PBE gives Cs3TaTe4 [P-421c] a V/N of 51.0 Å³ per atom.
HSEsol predicts that Sn₂LiCl₅ [#1] has a V/N of 26.1 Å³ per atom.
r²SCAN+rVV10 predicts that OsMn₂K₃H₉ [#194] has a V/N of 11.6 Å³ per atom.
PBE predicts that Ru₃TaB [#221] has a V/N of 13.4 Å³ per atom.
r2SCAN predicts that BiPbNi₃S₂ [#166] has a V/N of 17.7 Å³ per atom.
r2SCAN predicts that Sn₂LaLi [#63] has a V/N of 25.3 Å³ per atom.
PBE gives Cr₅CsTe₂Se₆ [#12] a V/N of 23.9 Å³ per atom.
r²SCAN+rVV10 gives PbFCl-type calcium fluorobromide [#129] a V/N of 19.8 Å³ per atom.
PBE gives Li2CeN2 [P-3m1] a V/N of 12.2 Å³ per atom.
r2SCAN gives ordered Mg₀.₅Zn₀.₅S [#26] a V/N of 21.1 Å³ per atom.
r²SCAN+rVV10 gives WICl [#2] a V/N of 27.7 Å³ per atom.
LDA gives Ca2InGa3P4 [P3m1] a V/N of 20.8 Å³ per atom.
r2SCAN gives GaWV₄C₄ [#187] a V/N of 10.4 Å³ per atom.
r2SCAN predicts that RuPb2H6 [Fm-3m] has a V/N of 11.7 Å³ per atom.
r2SCAN predicts that CsPbO₄C [#1] has a V/N of 17.7 Å³ per atom.
r2SCAN predicts that CuIr₅Hf₃ [#189] has a V/N of 16.3 Å³ per atom.
r2SCAN predicts that half-Heusler PbPdZr [#216] has a V/N of 22.3 Å³ per atom.
PBE predicts that MgTaRh2 [Fm-3m] has a V/N of 15.6 Å³ per atom.
PBE predicts that hexagonal sodium antimonide has a V/N of 29.8 Å³ per atom. When it is measured, the volume is 29.48 Å³/atom (diffraction).
PBE predicts that MnRb₂Cl₆ [#164] has a V/N of 30.4 Å³ per atom. In the lab, MnRb2Cl6 (Fm-3m) shows a volume of 26.45 Å³/atom (diffraction).
r2SCAN gives strontium chromate (SrCrO₄) [#88] a V/N of 13.8 Å³ per atom. In experiments on SrCrO4 (P21/c), the volume is 14.26 Å³/atom (diffraction).
r2SCAN predicts that OsSr₃O₆ [#14] has a V/N of 14.7 Å³ per atom.
r2SCAN predicts that NiGdP [#109] has a V/N of 17.2 Å³ per atom.
r2SCAN gives FeWSi [#62] a V/N of 12.4 Å³ per atom.
r²SCAN+rVV10 gives europium(II) sulfate (EuSO₄) [#63] a V/N of 14.2 Å³ per atom.
r2SCAN predicts that half-Heusler FeVSb has a V/N of 16.7 Å³ per atom.
r²SCAN+U gives Ni₂CuO₃ [#71] a V/N of 9.2 Å³ per atom.
r2SCAN predicts that Ni₃Li₂F₁₂ [#3] has a V/N of 10.6 Å³ per atom.
r²SCAN+U+rVV10 gives Mn₃O₆H [#8] a V/N of 9.2 Å³ per atom.
r2SCAN gives NaBe2(BO3)F2 [P21] a V/N of 10.2 Å³ per atom. Experimentally, NaBe2(BO3)F2 (C2) has a volume of 10.66 Å³/atom (diffraction).
r²SCAN+rVV10 gives AgTlTe [#62] a V/N of 27.7 Å³ per atom. In experiments on AgTlTe (Pnma), the volume is 27.63 Å³/atom (diffraction).
r2SCAN predicts that WTaKO₆ [#8] has a V/N of 13.5 Å³ per atom.